Calculated properties

Calculations on Li2CaY3S6 (C2/m) with PBEsol yield an elastic Debye temperature of 409.8 K. With r²SCAN, we obtain for KSeO4 (P-1) an elastic Debye temperature of 237.0 K. Calculations on La2ScSn2 (Immm) with PBEsol yield an elastic Debye temperature of 258.9 K. With PBEsol, we obtain for W2Ta3Ni (P4/mmm) an elastic Debye temperature of 301.3 K. Calculations on TaCu2 (I4/mmm) with PBEsol yield an elastic Debye temperature of 297.2 K. With N12, we obtain for Sr2AgBi (Fm-3m) an elastic Debye temperature of 195.9 K. Calculations on CaSnC2O6 (R-3) with LDA yield an elastic Debye temperature of 380.9 K. Calculations on Ga4AlP3Sb2 (Imm2) with PET-MAD-S 1.6 (machine-learned potential) yield an elastic Debye temperature of 341.9 K. With PBEsol, we obtain for Cs2TeCl4Br2 (I4/mmm) an elastic Debye temperature of 130.0 K. Calculations on Pb3HgSSe3 (Cm) with HSE06 yield an elastic Debye temperature of 152.0 K. With r²SCAN, we obtain for AuCu3 (Pmm2) an elastic Debye temperature of 263.9 K. Measurements on AuCu3 (Pm-3m) find a Debye temperature of 285 K (calorimetric, low-temperature limit). With PBEsol, we obtain for L12 Mn3Ge an elastic Debye temperature of 419.5 K. With r²SCAN, we obtain for LaZr2Ge (Cmcm) an elastic Debye temperature of 215.5 K. Calculations on kotulskite (PdTe) with optB88-vdW yield an elastic Debye temperature of 184.0 K. In the lab, it shows a Debye temperature of 213 K (NiAs-type hexagonal, single crystal, calorimetric, low-temperature specific heat). Calculations on TiCuB (R-3m) with PET-OMat-S (machine-learned potential) yield an elastic Debye temperature of 527.5 K. With PBEsol+U, we obtain for AuScO2 (R-3m) an elastic Debye temperature of 322.4 K. With PBEsol, we obtain for MoAgPt (Cmmm) an elastic Debye temperature of 323.7 K. With HSE06, we obtain for Tl2MnGeTe4 (I-42m) an elastic Debye temperature of 132.8 K. With PBEsol, we obtain for kesterite Cu2ZnSiS4 (I-4) an elastic Debye temperature of 389.9 K. Calculations on WTiO4 (Pnna) with CHGNet 0.3.0 (machine-learned potential) yield an elastic Debye temperature of 416.9 K. With HSE12s, we obtain for MgSc2Ru (P4/mmm) an elastic Debye temperature of 401.3 K. With PET-OMat-S (machine-learned potential), we obtain for FeRh2S4 (P-1) an elastic Debye temperature of 350.6 K. With MEAM (force field), we obtain for hexagonal close-packed Ni an elastic Debye temperature of 487.4 K. In the lab, Ni (Fm-3m) shows a Debye temperature of 390 K (295 K). Calculations on Y3CuO6 (P-1) with N12 yield an elastic Debye temperature of 498.0 K. Calculations on NaCuHgSiS4 (I-4) with LDA yield an elastic Debye temperature of 231.8 K. With LDA, we obtain for MgInAlTe4 (I-4) an elastic Debye temperature of 190.7 K. Calculations on MgMoN2 (R-3m) (using the MgTiN2 cell parameters) with r²SCAN yield an elastic Debye temperature of 776.6 K. With PBEsol, we obtain for Mg3SSe2 (P3m1) an elastic Debye temperature of 263.6 K. With PBEsol, we obtain for TaW2Ti4Cr2 (C2/m) an elastic Debye temperature of 308.6 K. Calculations on Pd2InTe (P-6m2) with HSE06 yield an elastic Debye temperature of 223.9 K. Calculations on Ta2MoAl7Co (Cm) with r²SCAN yield an elastic Debye temperature of 468.4 K. Calculations on Ni8Sb2P (C2/m) with PBEsol (remark: doubtful: it relaxed to a cell whose proportions differ from the given one's by over 8%) yield an elastic Debye temperature of 367.6 K.